First-principles data

We ran rVV10 on monoclinic ordered GeS0.25Se0.25Te0.5 [#6] and found that its a is 4.594 angstrom, its lattice parameter b is 4.063 angstrom, its unit-cell parameter c is 11.61 angstrom, its density ρ is 5.033 g cm⁻³, its average nearest-neighbor distance is 2.611 angstrom and its conventional unit cell angle β is 90.87 deg.
When tetragonal hafnium germanate (HfGeO4) [#115] is calculated with DFT-PBE, the average volume per atom is 10.9 Å3/atom. In experiments on HfGeO4 (I41/a), the volume is 10.34 Å³/atom (diffraction).
When SnSi7C8 [P3m1] is calculated with GFN1-xTB (tight binding) (remark: without LO-TO splitting), the highest-frequency Γ mode without LO–TO splitting is 870 cm-1.
When monoclinic ordered InP0.375As0.625 [#3] is calculated with DFT-r2SCAN, the average volume per atom is 27.4 Å3/atom.
We ran DFT-PBE on orthorhombic Hf2NiCu [#38] (+1.6% (010) biaxial strain) (remark: doubtful: the average over energy may be far from the value at the Fermi level itself, and can even change the other way) and found that its DOS within ~0.2 eV of E_F is 0.983 states/eV per atom.
When Mg14AlGa [Amm2] (+1.5% shear strain between [100] and [001]) is calculated with DFT-PBEsol (remark: doubtful), the strain energy is 0.173 meV/atom.
When orthorhombic Mn2InB2 [#65] (keeping the Mn2AlB2 lattice) is calculated with DFT-PBEsol, the DOS within ~0.2 eV of E_F is 0.711 states/eV per atom.
We ran DFT (LDA) on monoclinic SnSi2O6 [#5] (uniaxial strain ∥ [100]: +1%) and found that its average volume per atom is 13.5 Å3/atom.
We ran WC on hexagonal iron diboride (FeB2) [#191] and found that its magnetic moment is 0.21 μB per atom.
When rhombohedral Na2NbAsO6 [#155] is calculated with MACE-MPA-0+D3(BJ) (machine-learned potential), the lowest ω_opt(Γ) (< 0 if imaginary) is -271.1 cm-1.
We ran rev-vdW-DF2 on monoclinic ordered MoSnS2.5Se1.5 [#8] and found that its average volume per atom is 22.4 Å3/atom.
We ran SevenNet-l3i5 (machine-learned potential) on hexagonal ordered Na0.5Li0.5S [#194] and found that its E_f is -0.82 eV per atom.
We ran DFT (LDA) on trigonal Ag5Pb2O6 [#162] and found that its average volume per atom is 14.7 Å3/atom. In the lab, it shows a volume of 15.03 Å³/atom (diffraction).
We ran PBE+U on trigonal Mn2Cu5O6 [#162] and found that its a is 5.405 angstrom and its unit-cell parameter c is 5.717 angstrom.
We ran DFT-r2SCAN on cubic VMn2Tl [#225] (keeping the VMn2Al lattice) (remark: doubtful) and found that its magnetic moment is 1.14 μB per atom.
We ran DFT-PBEsol on monoclinic NaCrWS4 [#10] and found that its DOS within ~0.2 eV of E_F is 0.264 states/eV per atom, its degree of spin polarisation around E_F is -42.57 % and its largest on-site spin moment is 2.363 μ_B.
When Cu3Fe3SSe5 [P3m1] (+2% biaxial strain in the (0001) plane) is calculated with rev-vdW-DF2, the average volume per atom is 19.6 Å3/atom.
We ran rSCAN on orthorhombic CSi2 [#74] (under 3 GPa pressure) and found that its DOS within ~0.2 eV of E_F is 0.257 states/eV per atom.
When monoclinic Sc2Al3BN6 [#8] is calculated with WC (remark: doubtful: it includes the strain energy of another functional's geometry), the E_f is -1.53 eV per atom.
We ran r2SCAN+D4 on gallium monophosphide (GaP) (-3% (001) biaxial strain) and found that its calculated band gap is 1.49 eV. As measured, GaP (F-43m) has a band gap of 2.24 eV (p-type).
When a sheet of ordered Ta0.5Nb0.5S0.25Se1.75 is calculated with DFT-PBEsol, the a is 6.830 angstrom, the lattice parameter b is 11.83 angstrom, the average nearest-neighbor distance is 2.538 angstrom and the height difference Δz between the highest and lowest atoms is 3.355 angstrom.
When hexagonal KCaCO3F [#187] is calculated with DFT-PBE (remark: doubtful), the reciprocal of the direction-averaged inverse hole effective mass is 1.580 m₀.
We ran DFT-PBE on lanarkite (Pb2SO5) and found that its reciprocal of the direction-averaged inverse hole effective mass is 1.976 m₀.
When orthorhombic InGaAlAs3 [#44] (-1.5% (100) biaxial strain) is calculated with PET-OMAD-S (machine-learned potential), the strain energy is 4.140 meV/atom and the average in-plane stress (tensile positive) is -1.842 GPa.
We ran PBE+D3(BJ) on trigonal ordered TlGaS0.75Se1.25 [#156] (+1% (0001) biaxial strain) and found that its a is 3.917 angstrom, its unit-cell parameter c is 32.02 angstrom, its density ρ is 6.196 g cm⁻³, its average nearest-neighbor distance is 2.566 angstrom, its shortest Se–neighbor distance in the first coordination shell is 2.523 angstrom and its maximum first-shell bond length around selenium is 2.687 angstrom.
We ran HSE06@PBE on CuPt-ordered InAlP2 [R3m] (-3% biaxial strain in the (0001) plane) and found that its calculated band gap is 1.74 eV. As measured, Al0.5In0.5P (alloy, F-43m) has a smallest direct gap of 2.69 eV (film, 5 K).
When hexagonal Fe3TlTe3 [#176] is calculated with DFT-HSE06, the magnetic moment is 1.11 μB per atom.
We ran LAK on tetragonal InBN2 [#115] and found that its average volume per atom is 10.3 Å3/atom.
When monoclinic ordered Mg0.5Zn0.5Se [#8] is calculated with DFT-PBEsol (remark: without LO-TO splitting), the highest-frequency Γ mode without LO–TO splitting is 306 cm-1.
We ran DFT-PBE on orthorhombic Cs2BaSi4 [#46] and found that its electron effective mass m* is 1.05 m₀.
When monoclinic ordered Mg0.5Zn0.5H2O2 [#10] (-2.4% (100) biaxial strain) is calculated with PBE+D3(BJ), the lowest ω_opt(Γ) (< 0 if imaginary) is 114.7 cm-1, the one-third of the trace of the high-frequency dielectric tensor is 2.992 and the zero-frequency electronic refractive index (directional average) is 1.730.
We ran SevenNet-0 (machine-learned potential) on HfSiO4 [P21] and found that its average volume per atom is 21.5 Å3/atom. In experiments on HfSiO4 (I41/amd), the volume is 10.73 Å³/atom (diffraction).